DFT results

Within SevenNet-l3i5 (machine-learned potential), ZrCrSb₂ (P3̄m1, trigonal) (remark: not the ground state; without LO-TO splitting) is found to have a highest zone-center phonon of 197 cm-1.
BiMn₂VO₇ (Cm, monoclinic) was studied in PBE0, where its calculated band gap equals 2.85 eV.
ZrSi3O8 (Immm) was studied in HSE06, where its calculated band gap equals 5.03 eV.
Within GFN1-xTB (tight binding), Al5PAs4 (Cm) is found to have a bulk modulus of 68 GPa.
Within rigid-ion Morse (force field), a nanosheet of SnGeO₄ (uniaxial strain of -1.6% parallel to the shortest primitive vector) is found to have a lowest optical phonon at the zone centre (negative if imaginary) of 126.5 cm⁻¹.
YAlGa4N6 (Cm) was studied in PBE, where its electron effective mass equals 0.22 m_e.
Within PBEsol, W₃Ru (Pm3̄n, cubic) is found to have a formation energy of 0.09 eV/atom.
Within SevenNet-l3i5 (machine-learned potential), Sn₆PbSi₃ (Cm, monoclinic) (uniaxially strained by -1.5% along [100]) is found to have a volume of 31.5 Å³/atom.
YLu₃V₄O₁₆ (C222, orthorhombic) was studied in PBE+U, where its lattice constant a equals 6.298 Å, its lattice constant b equals 10.04 Å and its lattice constant c equals 10.04 Å.
Within LDA, Zn₃SiSe (P3m1, trigonal) is found to have a density of states within about 0.2 eV of the Fermi level of 0.199 states/eV per atom.
Na2MnF6 (Fm-3m) was studied in MACE-MPA-0 (machine-learned potential), where its volume equals 13.8 Å³/atom.
HfZrN₂ (C2/m, monoclinic) was studied in LDA (VWN), where its density of states within about 0.2 eV of the Fermi level equals 0.252 states/eV per atom.
Within LDA, Fe7Ru (Im-3m) is found to have a density of states within about 0.2 eV of the Fermi level of 1.222 states/eV per atom, a spin polarisation near the Fermi level of 22.62 % and a largest spin moment on one atom of 2.019 μB.
CaMg₄Mn (P6̄m2, hexagonal) was studied in PBE, where its calculated band gap equals 0.00 eV.
KLiTa₂O₆ (Cmmm, orthorhombic) was studied in SevenNet-0 (machine-learned potential) (remark: without LO-TO splitting), where its highest zone-center phonon equals 894 cm-1.
Ga3InSb4 (P3m1) was studied in PBEsol, where its formation energy equals -0.08 eV/atom.
Within PBEsol, Sn₂NbTiO₆ (I4mm, tetragonal) is found to have a density of states within about 0.2 eV of the Fermi level of 0.250 states/eV per atom.
L12 TiCo₃ (Pm3̄m, cubic) was studied in PBEsol, where its volume equals 11.1 Å³/atom. In experiments on it, the volume is 11.80 Å³/atom (diffraction).
Within LDA, Sn3C2Ge (P63mc) is found to have a volume of 18.7 Å³/atom.
Within r2SCAN, rhodochrosite (manganese(II) carbonate) (ε_biax = -0.5% in the (101̄0) plane) is found to have a volume of 10.2 Å³/atom. Experimentally, unstrained MnCO3 (R-3c) has a volume of 10.29 Å³/atom (295 K, diffraction).
A nanosheet of InSbSeTe₂ (under an in-plane biaxial strain of +1%) was studied in LDA (remark: doubtful), where its ionization potential equals 5.66 eV.
Within LDA, tetragonal lithium indium oxide (uniaxially strained by -1% along [001]) is found to have a volume of 10.5 Å³/atom.
Zn₂STe (P3m1, trigonal) was studied in Stillinger-Weber (force field) (remark: without LO-TO splitting), where its highest zone-center phonon equals 419 cm-1.
Within PBE, 4H-silicon carbide (initial space group P63mc, form 2) is found to have an energy relative to the P63mc (form 1) structure of 0.02 meV/atom.